{"compound": "CsCrV2O7", "space_group": "P2/c", "method": "r2SCAN+U", "r2SCAN+U BTE phonon MFP at 50% thermal conductivity accumulation at 300 K [nm]": 13.8, "relative weight of four-phonon processes in the scattering of heat-conducting phonons at 300 K (r2SCAN+U Boltzmann transport) [%]": 7.6}
{"compound": "AgPO4", "space_group": "C2/c", "method": "DD-r2SCANH with spin-orbit coupling", "calculated band gap [eV]": 2.81}
{"compound": "Zr4NbC5", "space_group": "I4/mmm", "method": "r2SCAN", "r2SCAN square-wire resistivity ρ (w = 8 nm, T = 300 K, any SOC correction included) [micro-ohm cm]": 30.2, "Drude momentum relaxation time of electrons at 300 K in r2SCAN, with any spin-orbit coupling correction included [fs]": 9.7, "phonon-limited resistivity at 77 K from the Ziman formula (r2SCAN, including any spin-orbit correction) [micro-ohm cm]": 2.82, "plasma frequency (r2SCAN, with any SOC correction) [eV]": 4.35, "phonon-limited TCR at 300 K [% per K]": 0.440, "ratio of worst-direction to best-direction resistivity in r2SCAN, after any SOC correction": 1.34}
{"compound": "rutile germania", "space_group": "P42/mnm", "method": "r2SCANh", "calculated band gap [eV]": 3.66, "measured": "band gap 4.68 eV (rutile, 10 K, optical absorption)"}
{"compound": "TiSiO4", "space_group": "I41/amd", "method": "r2SCAN", "D_calc [g/cm^3]": 4.00, "energy relative to the most stable decomposition products [meV atom⁻¹]": 120, "energy of cohesion [eV/atom]": 6.51}
{"compound": "Ba3GeO4(010)", "space_group": "Pmn21", "method": "r2SCAN", "surface energy γ [J/m²]": 0.45}
{"compound": "Sc2SnTe4", "space_group": "C2/m", "method": "G0W0 with spin-orbit coupling", "calculated band gap [eV]": 1.45}
{"compound": "LaRhSi", "space_group": "P213", "method": "r2SCAN with the coupling to phonons", "Sommerfeld constant γ from r2SCAN [mJ/(mol K²)]": 2.73}
{"compound": "Mn3Fe5", "space_group": "Cmmm", "method": "r2SCAN", "D_calc [g/cm^3]": 7.47, "energy relative to the most stable decomposition products [meV atom⁻¹]": 83, "energy of cohesion [eV/atom]": 4.04, "Fermi-level density of states [per eV per atom]": 0.63}
{"compound": "SnV4O12", "space_group": "P-1", "system": "(121) surface", "method": "r2SCAN+rVV10", "surface energy γ [J/m²]": 0.74}
{"compound": "Y2Zr2O7", "space_group": "Fd-3m", "method": "G0W0@r2SCAN (with r2SCAN's spin-orbit coupling added)", "calculated spin-orbit-corrected G0W0 minimum direct gap [eV]": 4.96, "calculated G0W0+SOC direct–fundamental gap difference [eV]": 0.02}
{"compound": "ordered Mg0.8Cd0.2Se", "space_group": "I-4", "system": "temperature: 600, bands: hse06, carriers: electrons, doping: 19", "method": "strained cells' levels (r2SCAN, without spin-orbit coupling)", "electron deformation potential [eV]": 3.1}
{"compound": "CuMg2V2O8", "space_group": "P21/c", "method": "r2SCAN+U", "bulk modulus [GPa]": 113}
{"compound": "Sr2SnSe2S2", "space_group": "Ama2", "method": "LAK", "calculated minimum direct gap minus fundamental gap with the LAK functional [eV]": 0.00}
{"compound": "BiRhO3(100)", "space_group": "Pnma", "method": "r2SCAN+rVV10", "surface energy γ [J/m²]": 1.29}
{"compound": "AsSe2", "space_group": "P21", "method": "r2SCAN+rVV10", "average volume per atom [Å³/atom]": 25.6}
{"compound": "manganese selenide(10-10)", "space_group": "P63mc", "method": "r2SCAN", "surface energy γ [J/m²]": 0.45}
{"compound": "Zn2GeTe4", "space_group": "I-4", "system": "temperature: 300", "method": "r2SCAN", "highest principal lattice thermal conductivity (LTC) at 300 K from an r2SCAN phonon BTE calculation [W/m-K]": 5.46, "κL (avg., isotopically pure, 300 K, r2SCAN-BTE) [W/m-K]": 5.09, "proportion of heat-carrying phonon scattering due to four-phonon interactions in an r2SCAN BTE calculation at 300 K [%]": 8.5, "r2SCAN BTE mean free path Λ50 at 50% thermal conductivity accumulation at 300 K [nm]": 75.8, "κL along a at 300 K (BTE, r2SCAN) [W/m-K]": 5.46, "κL along b at 300 K (r2SCAN, phonon BTE) [W/m-K]": 5.46}
{"compound": "ScSe5", "space_group": "Cmcm", "method": "r2SCAN+D4", "average volume per atom [Å³/atom]": 25.9}
{"compound": "ordered Mg0.75Zn0.25O", "space_group": "Cm", "method": "r2SCAN", "optical permittivity ε_opt": 3.09}
{"compound": "Zr5Sn3Se", "space_group": "P63/mcm", "method": "r2SCAN, for the best-conducting or the mean polarisation", "remark": "above a zero of ε1 at 0.34 eV that is too damped to count", "energy of the lowest-lying plasmon mode for the most conducting or the mean polarization [eV]": 16.86}
{"compound": "copper metavanadate", "space_group": "P-1", "system": "temperature: 300", "method": "Boltzmann equation in the hybrid HSE06", "average fractional linewidth Γ/ω at T = 300 K from the HSE06 phonon BTE [%]": 3.01, "coherence fraction κC/κL at 300 K (HSE06, BTE) [%]": 9.14}
{"compound": "Sb2O2Se", "space_group": "I4/mmm", "method": "HSE06", "calculated band gap [eV]": 0.59}
{"compound": "MgBeSi2P4", "space_group": "I-4", "method": "r2SCAN+rVV10", "bulk modulus [GPa]": 90}